According to r2SCAN, FeRuSnTi [F4̄3m] has an average partial charge on titanium by Bader partitioning of 1.40 e, an average partial charge on iron by Bader partitioning of -0.39 e, an average partial charge on ruthenium by Bader partitioning of -1.21 e and an average partial charge on tin by Bader partitioning of 0.20 e.
According to r2SCAN+U, B-site ordered inverse spinel Fe₂NiO₄ [P4₁22] has an E_form of -1.60 eV per atom. In experiments on Fe2NiO4 (alloy, Fd-3m), the formation enthalpy is -1071 kJ/mol (298.15 K, assessed experimental thermochemistry).
At the r2SCAN level, Li₄O₇P₂ [P2₁/c] shows an electron band mass of 0.61 m_0.
At the r2SCAN+U level, CsF₈K₂U [I4/mmm] shows an EFG tensor eigenvalue V_zz for Cs of 11.5 ×10²¹ V/m², a Cs quadrupolar asymmetry parameter η_Q of 0.00, a magnitude of e²qQ/h at the Cs site of 0.952 MHz, a position of the highest-frequency peak in the cesium NQR spectrum of 0.204 MHz, an EFG tensor eigenvalue V_zz for K of 0.65 ×10²¹ V/m² and a K quadrupolar asymmetry parameter η_Q of 0.00.
At the r2SCAN shifted to the HSE06 gap level, Ga₃KRb [I4/mmm] shows a refractive index for 589 nm light polarised normal to the c axis of 4.61 and a n_c(589 nm) of 3.76.
According to r2SCAN, orthorhombic GaLuO₃ has a b-axis hole mass m_h,b of 4.2 m_0, a hole mass along the a-axis of 9.2 m_0 and a m_h* along c of 17 m_0.
At the r2SCAN level, NiPtRh₂Sc₄ [R3̄m] shows an occupation n_5d per Pt atom of 9.0 and an occupied Pt 5d band center relative to the Fermi level of -4.13 eV.
At the r2SCAN+rVV10 level, Cl₆K₂LiTl₃ [C2/m] shows an electron band mass of 0.82 m_0.
According to r2SCAN, RhZn₂ [I4₁/amd] has an occupation n_4d per Rh atom of 8.8, an occupied Rh 4d band center relative to the Fermi level of -2.29 eV, an occupation n_3d per Zn atom of 10 and an occupied Zn 3d band center relative to the Fermi level of -7.48 eV.
According to r2SCAN, Cu₄MgPd₅ [P4/mmm] has a C_abs/V of a small sphere in water (400–700 nm) of 20 μm²/μm³ and a C_abs/V of a small sphere in water (700–1350 nm) of 4.7 μm²/μm³.
According to r2SCAN, BiO₆Sr₂Y [Fm3̄m] has a cell volume per atom of 15.3 Å3/atom.
At the r2SCAN level, CaCuLaZn [F4̄3m] shows a real permittivity ε′ at 633 nm of -2.7 and an imaginary dielectric function ε_2(633 nm) of 13.
According to r2SCAN, Al₃RhTi₂ [P6₃/mmc] has a m(Ti) of 0.97 μB and a m(Rh) of 0.12 μB.
At the r2SCAN level, La2Pd4InSn [P-3m1] shows a density of electronic states at ε_F of 0.52 per eV per atom.
At the r2SCAN level, TaNiIrZn [I-4m2] shows an E_coh (SOC) of 5.45 eV per atom.
According to r2SCAN shifted to the HSE06 gap, H₇Mg₂NaRu [P6₃/mmc] has a refractive index for 589 nm light polarised normal to the c axis of 2.03 and a n_c(589 nm) of 1.94.
At the r2SCAN+SOC level, F₈O₂SbTc [P2₁/c] shows a spin splitting ΔE_VB of 0.00 meV, a linear spin-splitting coefficient for holes of 0.00 eV Å, a conduction-electron spin splitting of 0.00 meV and a spin-splitting parameter α of the conduction band of 0.00 eV Å.
According to r2SCAN+U, FeIn₂O₆Sn [P1] has an elastic tensor component C24 of 3.3 GPa, an elastic tensor component C25 of -4.5 GPa, an elastic tensor component C26 of 0.1 GPa, an elastic tensor component C34 of 1.1 GPa, an elastic tensor component C35 of -6.4 GPa and an elastic tensor component C36 of -2.4 GPa.
At the r2SCAN level, Mo4GaSnC2 [P-6m2] shows an E_form of -0.04 eV per atom.
At the r2SCAN+rVV10 level, SnBiAs2 [R-3m] shows an EFG tensor eigenvalue V_zz for As of 0.76 ×10²¹ V/m², an As quadrupolar asymmetry parameter η_Q of 0.00, a magnitude of e²qQ/h at the As site of 5.68 MHz and a position of the highest-frequency peak in the arsenic NQR spectrum of 2.84 MHz.
According to r2SCAN+rVV10 shifted to the HSE06 gap, SSe₃Sn₂ [Pmn2₁] has a refractive index extrapolated to infinite wavelength of 2.95, a clamped-ion dielectric permittivity ε(∞) of 8.68, a refractive index at 589 nm of 3.49, a static electronic birefringence of 0.082, a birefringence value (Δn) at λ = 589 nm of 0.198 and a direct-transition absorption onset at α = 1 × 10⁴ cm⁻¹ of 1.84 eV.
According to r2SCAN, La3Mg3IrAu2 [P-62m] has a ρλ along the worst axis of 20.0 ×10⁻¹⁶ Ω m².
According to r2SCAN+U, Cl₂O₂Pu [Pnma] has an E_above_hull of 28 meV atom⁻¹ and a ρ of 5.32 g/cm^3.
At the r2SCAN level, Be₁₂Fe [I4/mmm] shows a maximum spin moment within an atomic sphere of 2.20 μB.
At the r2SCAN level, Au₃CuIn₃Pd₂ [P6̄2m] shows an average partial charge on palladium by Bader partitioning of -0.43 e, an average partial charge on copper by Bader partitioning of 0.22 e, an average partial charge on gold by Bader partitioning of -0.53 e and an average partial charge on indium by Bader partitioning of 0.75 e.
At the r2SCAN level, Al₂Fe₅Zn [I4/mmm] shows a net magnetization of 1.43 T and a spin polarisation P(E_F) of -57 %.
According to r2SCAN+U, BaIn2UBr8 [P2/m] has a U-projected spin moment magnitude from a calculation with spin-orbit coupling of 1.86 μB and a spin contribution to the total magnetic moment with SOC of 1.91 μB per formula unit.
According to r2SCAN, Ba₂NiRh₂ [Immm] has an E_form of -0.10 eV per atom.
According to r2SCAN+rVV10, C₁₀H₂₀CuN₂O₄ [P1] has a valence band edge splitting ΔE_v between spin channels of 0.63 eV and an onset of opposite-spin states above the bottom of the conduction band of 2.24 eV.
At the r2SCAN level, NbScTi₂ [P4/mmm] shows an elastic tensor component C11 of 139 GPa, an elastic tensor component C12 of 70.8 GPa, an elastic tensor component C13 of 74.3 GPa, an elastic tensor component C33 of 100 GPa, an elastic tensor component C44 of 29.1 GPa and an elastic tensor component C66 of 41.3 GPa.
According to HSE06, F₃NOs [Cmcm] has a theoretical smallest direct gap of 1.10 eV.
At the r2SCAN level, BiFe₆La₁₂ [Im3̄] shows an average volume of lanthanum atoms by Bader partitioning of 29.5 Å^3, an average volume of iron atoms by Bader partitioning of 24.7 Å^3 and an average volume of bismuth atoms by Bader partitioning of 50.0 Å^3.